{"compound": "NaCl-type SrSe", "measured": "smallest direct gap 4.47 eV (NaCl type, single crystal, 2 K, direct gap at X point)", "method": "GW (G0W0@PBEsol)", "computed lowest direct band-gap energy E_dir [eV]": 4.124}
{"compound": "RbScS2", "space_group": "R-3m", "method": "DFT (PBEsol)", "elastic modulus C33 [GPa]": 103.3, "elastic modulus C44 [GPa]": 32.80, "VRH Poisson's ratio": 0.243, "longitudinal wave velocity of the polycrystalline aggregate [km s⁻¹]": 5.265, "shear sound speed (polycrystalline) [km s⁻¹]": 3.068, "Debye temperature derived from elastic moduli [K]": 353.5}
{"compound": "TiNbCN", "space_group": "Pmm2", "method": "DFT (PBE)", "atomic volume [Å3/atom]": 11.0}
{"compound": "B2 ScRu", "space_group": "Pm-3m", "system": "biaxial ε∥ = +0.5%, (001) plane", "method": "PET-MAD-S 1.6 (machine-learned potential)", "remark": "without LO-TO splitting", "top zone-centre optical mode [cm⁻¹]": 204}
{"compound": "Ta2WCu", "space_group": "P4/mmm", "method": "r2SCAN meta-GGA", "Debye temperature derived from elastic moduli [K]": 267.8}
{"compound": "BAlSb2", "space_group": "R3m", "method": "DFT (PBEsol)", "Debye temperature derived from elastic moduli [K]": 323.4}
{"compound": "RuMo3N4", "space_group": "P-6m2", "method": "MACE-MPA-0 (machine-learned potential)", "ΔEf [eV atom⁻¹]": -0.15}
{"compound": "γ-TiAl", "space_group": "P4/mmm", "system": "at 10 GPa", "method": "DFT (PBEsol)", "remark": "without LO-TO splitting", "top zone-centre optical mode [cm⁻¹]": 354}
{"compound": "wurtzite AlN", "space_group": "P63mc", "system": "-0.75% uniaxial strain along [11-20]", "measured": "unstrained AlN (P63mc): volume 10.43 Å³/atom (diffraction)", "method": "MEAM (force field)", "atomic volume [Å3/atom]": 10.4}
{"compound": "ZnO", "system": "biaxial ε∥ = +2.4%, (0001) plane", "measured": "unstrained ZnO (wurtzite, P63mc): hole mass 0.59 m_e (single value)", "method": "DFT-LDA", "mh* (harmonic average over directions) [m₀]": 0.425, "strain energy [meV/atom]": 8.898, "average of the two in-plane principal stresses (tension taken as positive) [GPa]": 5.313}
{"compound": "AsB3N4", "space_group": "P-43m", "method": "DFT (PBEsol)", "computed energy band gap [eV]": 0.00}
{"compound": "rock-salt SrTe", "space_group": "Fm-3m", "system": "biaxial ε∥ = +2.4%, (110) plane", "measured": "unstrained SrTe (Fm-3m): smallest direct gap 3.6 eV (optical spectroscopy)", "method": "PBE0@PBE", "computed lowest direct band-gap energy E_dir [eV]": 3.804}